{"formula": "tetragonal Ba2TcSe4 (barium technetium selenide)", "sg": "I4/mmm, #139", "case": "+1.2% isotropic strain within the (100) plane", "xc": "r2SCAN", "c-axis length [angstrom]": 16.98, "density [g/cm³]": 5.726, "mean nearest-neighbour distance [angstrom]": 2.750, "shortest Tc nearest-neighbour distance [angstrom]": 2.398, "d_max from Tc to its first coordination shell [angstrom]": 2.736, "strain perpendicular to the (100) plane [%]": -1.017}
{"formula": "tetragonal Ti4O5 (titanium oxide)", "sg": "I4/m, #87", "case": "+2% isotropic strain within the (100) plane", "xc": "r2SCAN", "c-axis length [angstrom]": 4.226, "density [g/cm³]": 4.882, "mean nearest-neighbour distance [angstrom]": 2.044, "shortest O nearest-neighbour distance [angstrom]": 2.006, "d_max from O to its first coordination shell [angstrom]": 2.141, "strain perpendicular to the (100) plane [%]": -1.528, "expt.": "unstrained Ti4O5 (tetragonal, I4/m): a = 6.632, c = 4.156 Å (phase stable below 720 C, X-ray diffraction)"}
{"formula": "tetragonal WPt4 intermetallic", "sg": "I4/m, #87", "case": "+1.2% isotropic strain within the (110) plane", "xc": "r2SCAN", "c-axis length [angstrom]": 3.953, "density [g/cm³]": 20.74, "mean nearest-neighbour distance [angstrom]": 2.745, "shortest Pt nearest-neighbour distance [angstrom]": 2.742, "d_max from Pt to its first coordination shell [angstrom]": 2.913, "strain perpendicular to the (110) plane [%]": -1.284}
{"formula": "tetragonal ordered Mg0.2Cd0.8O", "sg": "I4/m, #87", "case": "uniaxially strained by +1% along [100]", "xc": "HSE06", "c-axis length [angstrom]": 4.620, "density [g/cm³]": 7.352, "mean nearest-neighbour distance [angstrom]": 2.231, "shortest Mg nearest-neighbour distance [angstrom]": 2.153, "d_max from Mg to its first coordination shell [angstrom]": 2.310, "average lateral strain [%]": -0.325}
{"formula": "orthorhombic CsInTe2 (cesium indium telluride)", "sg": "Ama2, #40", "xc": "HSE06", "remark": "doubtful: two programs disagree under PBEsol", "c-axis length [angstrom]": 8.067}
{"formula": "rhombohedral Pt4Cu3 intermetallic", "sg": "R3, #146", "case": "uniaxially strained by -1.5% along [1-100]", "xc": "r2SCAN", "c-axis length [angstrom]": 6.630, "density [g/cm³]": 16.67, "mean nearest-neighbour distance [angstrom]": 2.642, "shortest Cu nearest-neighbour distance [angstrom]": 2.612, "d_max from Cu to its first coordination shell [angstrom]": 2.740, "average lateral strain [%]": 0.558}
{"formula": "CdSe", "sg": "P3121", "xc": "PBEsol", "c-axis length [angstrom]": 9.765, "⟨d_NN⟩ (Se site, 4-fold coordination) [angstrom]": 2.663}
{"formula": "H4GeNBr3", "sg": "R3", "xc": "HSE06+D3", "remark": "doubtful: two programs disagree under rev-vdW-DF2", "c-axis length [angstrom]": 11.50, "⟨d_NN⟩ (Br site, 2-fold coordination) [angstrom]": 2.477}
{"formula": "rhombohedral CdPb4S3Se2", "sg": "R3m, #160", "case": "+1.5% isotropic strain within the (11-20) plane", "xc": "HSE06", "c-axis length [angstrom]": 52.26, "density [g/cm³]": 7.453, "mean nearest-neighbour distance [angstrom]": 2.879, "shortest Cd nearest-neighbour distance [angstrom]": 2.775, "d_max from Cd to its first coordination shell [angstrom]": 3.272, "strain perpendicular to the (11-20) plane [%]": -1.563}
{"formula": "Pb4SnS4Te", "sg": "I4mm", "case": "+1% uniaxial strain along [100]", "xc": "r2SCAN", "c-axis length [angstrom]": 31.86, "density [g/cm³]": 6.903, "mean nearest-neighbour distance [angstrom]": 2.829, "shortest Te nearest-neighbour distance [angstrom]": 3.147, "d_max from Te to its first coordination shell [angstrom]": 3.202, "average lateral strain [%]": -0.350}
{"formula": "tetragonal In6GaBi intermetallic", "sg": "P4/mmm, #123", "case": "+3% isotropic strain within the (100) plane", "xc": "r2SCAN", "c-axis length [angstrom]": 9.198, "density [g/cm³]": 7.581, "mean nearest-neighbour distance [angstrom]": 3.214, "shortest Ga nearest-neighbour distance [angstrom]": 3.136, "d_max from Ga to its first coordination shell [angstrom]": 3.400, "strain perpendicular to the (100) plane [%]": -4.979}
{"formula": "tetragonal Ti4MoCu3 intermetallic", "sg": "P4/mmm, #123", "case": "uniaxially strained by -1.6% along [100]", "xc": "r2SCAN", "c-axis length [angstrom]": 12.14, "density [g/cm³]": 6.724, "mean nearest-neighbour distance [angstrom]": 2.670, "shortest Cu nearest-neighbour distance [angstrom]": 2.661, "d_max from Cu to its first coordination shell [angstrom]": 3.152, "average lateral strain [%]": 0.610}
{"formula": "tetragonal ErCoC (erbium cobalt carbide)", "sg": "P42/mmc, #131", "case": "uniaxially strained by -1.6% along [100]", "xc": "PBEsol", "c-axis length [angstrom]": 6.720, "density [g/cm³]": 9.331, "mean nearest-neighbour distance [angstrom]": 1.997, "shortest C nearest-neighbour distance [angstrom]": 1.761, "d_max from C to its first coordination shell [angstrom]": 1.791, "average lateral strain [%]": 0.372}
{"formula": "tetragonal CaLaZn intermetallic", "sg": "I4mm, #107", "case": "uniaxially strained by +0.8% along [100]", "xc": "r2SCAN", "c-axis length [angstrom]": 13.65, "density [g/cm³]": 4.391, "mean nearest-neighbour distance [angstrom]": 3.176, "shortest Zn nearest-neighbour distance [angstrom]": 3.173, "d_max from Zn to its first coordination shell [angstrom]": 3.182, "average lateral strain [%]": -0.191}
{"formula": "rhombohedral SnMg3Se2Te2", "sg": "R3m, #160", "case": "+2.4% isotropic strain within the (11-20) plane", "xc": "r2SCAN", "c-axis length [angstrom]": 41.81, "density [g/cm³]": 4.869, "mean nearest-neighbour distance [angstrom]": 2.868, "shortest Te nearest-neighbour distance [angstrom]": 2.912, "d_max from Te to its first coordination shell [angstrom]": 3.135, "strain perpendicular to the (11-20) plane [%]": -1.775}
{"formula": "tetragonal WO3", "sg": "P4/ncc", "case": "+3.6% uniaxial strain along [100]", "xc": "PBEsol", "c-axis length [angstrom]": 7.775, "density [g/cm³]": 6.841, "mean nearest-neighbour distance [angstrom]": 1.847, "shortest W nearest-neighbour distance [angstrom]": 1.780, "d_max from W to its first coordination shell [angstrom]": 2.107, "average lateral strain [%]": -1.272, "expt.": "unstrained WO3 (P21/c): density 7.16 g/cm³ (specific gravity); unstrained WO3 (P4/ncc): a = 5.288, c = 7.863 Å (diffraction)"}
{"formula": "Zn2SbTi3O8", "sg": "R-3m", "case": "-1% biaxial strain in the (10-10) plane", "xc": "r2SCAN", "c-axis length [angstrom]": 16.09, "density [g/cm³]": 5.461, "mean nearest-neighbour distance [angstrom]": 2.017, "shortest Sb nearest-neighbour distance [angstrom]": 2.230, "d_max from Sb to its first coordination shell [angstrom]": 2.235, "strain perpendicular to the (10-10) plane [%]": 1.025}
{"formula": "rhombohedral CoNi3Si4 (cobalt nickel silicide)", "sg": "R3, #146", "case": "+2% isotropic strain within the (11-20) plane", "xc": "r2SCAN", "c-axis length [angstrom]": 7.792, "density [g/cm³]": 6.476, "mean nearest-neighbour distance [angstrom]": 2.336, "shortest Co nearest-neighbour distance [angstrom]": 2.328, "d_max from Co to its first coordination shell [angstrom]": 2.437, "strain perpendicular to the (11-20) plane [%]": -1.821}
{"formula": "tetragonal ordered Ga0.2In0.8As0.4Sb0.6", "sg": "I-4m2, #119", "case": "uniaxially strained by +1% along [100]", "xc": "r2SCAN", "c-axis length [angstrom]": 31.16, "density [g/cm³]": 5.536, "mean nearest-neighbour distance [angstrom]": 2.708, "shortest Ga nearest-neighbour distance [angstrom]": 2.560, "d_max from Ga to its first coordination shell [angstrom]": 2.572, "average lateral strain [%]": -0.288}
{"formula": "tetragonal Hf3Te2 (hafnium telluride)", "sg": "I4/mmm, #139", "case": "uniaxially strained by +1.5% along [100]", "xc": "r²SCAN+D3(BJ)", "c-axis length [angstrom]": 18.15, "density [g/cm³]": 10.61, "mean nearest-neighbour distance [angstrom]": 2.937, "shortest Te nearest-neighbour distance [angstrom]": 2.918, "d_max from Te to its first coordination shell [angstrom]": 3.015, "average lateral strain [%]": -0.494, "expt.": "unstrained Hf3Te2 (I4/mmm): a = 3.684, c = 17.901 Å (cell quoted from ICSD entry 75936)"}
{"formula": "TiInF6", "sg": "R-3", "xc": "PBEsol", "c-axis length [angstrom]": 14.13, "density [g/cm³]": 3.976, "mean nearest-neighbour distance [angstrom]": 1.970}
{"formula": "hexagonal CoAl6Ge2 (cobalt aluminum germanide)", "sg": "P-6, #174", "case": "uniaxially strained by -4.5% along [11-20]", "xc": "r2SCAN", "c-axis length [angstrom]": 3.758, "density [g/cm³]": 4.170, "mean nearest-neighbour distance [angstrom]": 2.443, "shortest Co nearest-neighbour distance [angstrom]": 2.354, "d_max from Co to its first coordination shell [angstrom]": 2.498, "average lateral strain [%]": 2.086}
{"formula": "rhombohedral SnPb4Se3Te2", "sg": "R3m, #160", "case": "-0.75% isotropic strain within the (11-20) plane", "xc": "r2SCAN", "c-axis length [angstrom]": 54.06, "density [g/cm³]": 7.761, "mean nearest-neighbour distance [angstrom]": 3.099, "shortest Sn nearest-neighbour distance [angstrom]": 3.014, "d_max from Sn to its first coordination shell [angstrom]": 3.057, "strain perpendicular to the (11-20) plane [%]": 0.535}
{"formula": "orthorhombic Nb11Ta intermetallic", "sg": "Cmmm, #65", "case": "pressurized to 6 GPa", "xc": "r2SCAN", "c-axis length [angstrom]": 6.534, "density [g/cm³]": 9.537, "mean nearest-neighbour distance [angstrom]": 2.813, "(V − V_0)/V_0 [%]": -3.165}
{"formula": "tetragonal LaVO4", "sg": "I41/amd", "case": "+2% uniaxial strain along [100]", "xc": "r2SCAN", "c-axis length [angstrom]": 6.520, "density [g/cm³]": 4.561, "mean nearest-neighbour distance [angstrom]": 1.842, "shortest O nearest-neighbour distance [angstrom]": 1.716, "d_max from O to its first coordination shell [angstrom]": 1.720, "average lateral strain [%]": -0.311, "expt.": "unstrained LaVO4 (I41/amd): a = 7.458, c = 6.542 Å (X-ray diffraction)"}
{"formula": "hexagonal CaNi3Si2 (calcium nickel silicide)", "sg": "P6/mmm, #191", "case": "+2% isotropic strain within the (10-10) plane", "xc": "r2SCAN", "c-axis length [angstrom]": 3.642, "density [g/cm³]": 5.332, "mean nearest-neighbour distance [angstrom]": 2.448, "shortest Ni nearest-neighbour distance [angstrom]": 2.328, "d_max from Ni to its first coordination shell [angstrom]": 2.641, "strain perpendicular to the (10-10) plane [%]": -1.670}
{"formula": "tetragonal ordered Zr0.5Ti0.5Ir2Cu", "sg": "P4/mmm, #123", "case": "-1% isotropic strain within the (100) plane", "xc": "r2SCAN", "c-axis length [angstrom]": 14.50, "density [g/cm³]": 15.04, "mean nearest-neighbour distance [angstrom]": 2.655, "shortest Zr nearest-neighbour distance [angstrom]": 2.718, "d_max from Zr to its first coordination shell [angstrom]": 2.808, "strain perpendicular to the (100) plane [%]": 1.090}
{"formula": "CsClF6", "sg": "R-3m", "xc": "HSE06", "remark": "doubtful: two programs disagree under PBEsol", "c-axis length [angstrom]": 15.48}
{"formula": "tetragonal Sr4Zr3O10 (strontium zirconium oxide)", "sg": "I4/mmm, #139", "case": "uniaxially strained by +3% along [100]", "xc": "HSE06", "c-axis length [angstrom]": 29.00, "density [g/cm³]": 5.119, "mean nearest-neighbour distance [angstrom]": 2.206, "shortest Zr nearest-neighbour distance [angstrom]": 2.051, "d_max from Zr to its first coordination shell [angstrom]": 2.130, "average lateral strain [%]": -0.569}
{"formula": "tetragonal CrPd6In intermetallic", "sg": "P4/mmm, #123", "case": "uniaxially strained by +0.5% along [100]", "xc": "PBEsol", "c-axis length [angstrom]": 7.816, "density [g/cm³]": 11.22, "mean nearest-neighbour distance [angstrom]": 2.711, "shortest Cr nearest-neighbour distance [angstrom]": 2.693, "d_max from Cr to its first coordination shell [angstrom]": 2.761, "average lateral strain [%]": -0.206}
{"formula": "trigonal ordered Mg0.5Zn0.5S0.875Se0.125", "sg": "P3m1, #156", "case": "-1.5% isotropic strain within the (10-10) plane", "xc": "HSE06", "c-axis length [angstrom]": 25.44, "density [g/cm³]": 3.218, "mean nearest-neighbour distance [angstrom]": 2.373, "shortest Se nearest-neighbour distance [angstrom]": 2.485, "d_max from Se to its first coordination shell [angstrom]": 2.545, "strain perpendicular to the (10-10) plane [%]": 1.389}
{"formula": "rhombohedral Ni3PdGeSi3", "sg": "R3, #146", "case": "uniaxially strained by -1% along [11-20]", "xc": "r2SCAN", "c-axis length [angstrom]": 8.229, "density [g/cm³]": 7.401, "mean nearest-neighbour distance [angstrom]": 2.380, "shortest Pd nearest-neighbour distance [angstrom]": 2.470, "d_max from Pd to its first coordination shell [angstrom]": 2.903, "average lateral strain [%]": 0.402}